Calculated properties

When rhombohedral diindium trioxide is calculated with HSE06@PBE, the calculated smallest direct gap is 2.720 eV. Experiment gives In2O3 (cubic, Ia-3) a band gap of 2.8 eV. When Mg2Cd4SeTe5 [Cm, monoclinic] is calculated with PBEsol+D3(BJ) (remark: doubtful: it includes the strain energy of another functional's geometry), the energy of mixing from Cd6SeTe5 and Mg6SeTe5 in the Cm structure is 6.130 meV/atom. When MgZnRh4O8 [F-43m, cubic] is calculated with HSE06 hybrid DFT (remark: doubtful: it includes the strain energy of another functional's geometry), the energy of mixing from ZnRh2O4 and MgRh2O4 in the Fd-3m structure is -0.838 meV/atom. When Ba2P [R-3m, rhombohedral] is calculated with DFT (PBEsol), the formation energy is -0.8 eV/atom. We ran PBE+D3 on BiSbTe3 [Pmc21, orthorhombic] and found that its calculated widest gap near the Fermi level is 0.375 eV and its calculated gap between filled and empty levels is 0.375 eV. We ran MACE-MPA-0 (machine-learned potential) on defect stannite zinc gallium sulfide and found that its volume is 22 Å³/atom. We ran DFT (PBEsol) on ordered ReSi0.5Ge0.5(100) [P21, monoclinic] (9.7 Å thick film) and found that its work function is 4.6 eV. We ran DFT (PBE) on InGaO3 [R32, rhombohedral] and found that its volume is 12 Å³/atom. In the lab, InGaO3 (P63/mmc) shows a volume of 11.42 Å³/atom (diffraction). We ran DFT (PBE) on Zn5SSe2Te2 [Cm, monoclinic] and found that its mean distance from Zn to its 4 nearest neighbours is 2.539 Å. We ran DFT (PBEsol) on Zn substituting for Li (site 1 of 2) in Li2TaNbO6 [R3] (1 in 8) and found that its lattice constant a is 5.153 Å, its lattice constant c is 13.82 Å, its mean distance from the doped site to its 6 nearest neighbours is 2.162 Å and its change in volume per atom is 0.983 %. We ran PBE+D3(BJ) on beta-BaZn2As2(101) [I4/mmm, tetragonal] (11.7 Å thick film) and found that its electron affinity is 4.0 eV. We ran PBEsol+D3(BJ) on Sn incorporated on the In sublattice (site 1 of 2) in ordered In0.75Ga0.25P [Amm2, orthorhombic] (8.33% Sn doping) and found that its calculated widest gap near the Fermi level is 0.527 eV and its calculated gap between filled and empty levels is 0.000 eV. When In0.75Ga0.25P (P63mc) is measured, the band gap is 1.6 eV (nanostructure, 10 K, photoluminescence assigned to band-to-band emission). We ran DFT (PBE) on L12 AuPd3(111) (6.8 Å thick film) and found that its work function is 5.3 eV. When PbSnI6 [R3] is calculated with MACE-MPA-0+D3(BJ) (machine-learned potential), the formation energy is -0.8 eV/atom. We ran AM05 on Al2AsBi(11-20) [P3m1, trigonal] (6.4 Å thick film) and found that its electron affinity is 4.2 eV. We ran DFT (PBE) on a neutral missing Sn atom in ordered Sn0.5Si0.5O2 [P-421m, tetragonal] (periodic cell with 24 atoms) and found that its net spin moment of the cell is 3.918 μB and its largest spin moment on one atom is 0.452 μB. When MgCd4HgSeS5 [Cm, monoclinic] is calculated with r2SCAN meta-GGA, the formation energy is -0.8 eV/atom. When CoPt3Cu2 [P3m1, trigonal] is calculated with optB88-vdW, the density of states within about 0.4 eV of the Fermi level is 0.800 states/eV per atom, the spin polarisation near the Fermi level is -34.93 % and the largest spin moment on one atom is 1.774 μB. We ran DFT (PBE) on Pb incorporated on the Y sublattice in YScInN3 [P3m1, trigonal] (1 of 4 replaced) and found that its calculated gap between filled and empty levels is 0.000 eV. We ran rev-vdW-DF2 on CuAlPBr [R3m, rhombohedral] and found that its formation energy is -0.2 eV/atom. When SbNbS4 [P2/m, monoclinic] is calculated with r²SCAN+D3(BJ)-ATM+SOC, the density of states within about 0.2 eV of the Fermi level is 0.188 states/eV per atom. When Zr3WCo2Si3 [Amm2, orthorhombic] is calculated with DFT (PBEsol), the density of states within about 0.4 eV of the Fermi level is 0.558 states/eV per atom. When a neutral Ta vacancy in K2TaNbO6 [Fm-3m] (40-atom cell) is calculated with DFT (PBEsol) (remark: doubtful: the moment doesn't fit the electron count, so bands are partly filled on this k-mesh), the net spin moment of the cell is 4.622 μB and the largest spin moment on one atom is 0.493 μB. When In2AlAs2Sb [Imm2, orthorhombic] is calculated with PBE+D3 (remark: doubtful: it includes the strain energy of another functional's geometry), the formation energy is -0.2 eV/atom. We ran RPBE+U on titanium(IV) oxide(010) [Pnma, orthorhombic] (5.5 Å thick film) and found that its calculated band gap is 4.1 eV. In experiments on bulk TiO2 (phase not stated), the band gap is 3.05 eV (above 800 K). When cadmium(II) telluride [P3m1, trigonal] is calculated with DFT (PBEsol), the lattice constant a is 4.586 Å and the lattice constant c is 7.519 Å. We ran PET-MAD-S 1.6 (machine-learned potential) on diamond cubic Si [Fd-3m] and found that its volume is 20 Å³/atom. In experiments on it, the volume is 20.02 Å³/atom (298 K, diffraction). We ran DFT (PBE) on InAl2GaO6 [R3, rhombohedral] and found that its elastic Debye temperature is 655.9 K. When AlInGa2Sb4 [P-42m] is calculated with PET-OMAD-S (machine-learned potential), the longitudinal speed of sound in a polycrystal is 3.952 km/s, the transverse speed of sound in a polycrystal is 2.204 km/s and the elastic Debye temperature is 234.8 K. When δ′-dititanium nitride(110) [I41/amd, tetragonal] (7.3 Å thick film) is calculated with DFT (PBEsol), the work function is 3.4 eV. We ran DFT (PBE) on CsCuO [Cmcm, orthorhombic] and found that its calculated widest gap near the Fermi level is 1.130 eV and its calculated gap between filled and empty levels is 1.130 eV. We ran DFT (PBE) on α-Bi2Pd(010) [C2/m, monoclinic] (8.5 Å thick film) (remark: doubtful: it includes the strain energy of another functional's geometry) and found that its surface energy is 0.6 J/m2.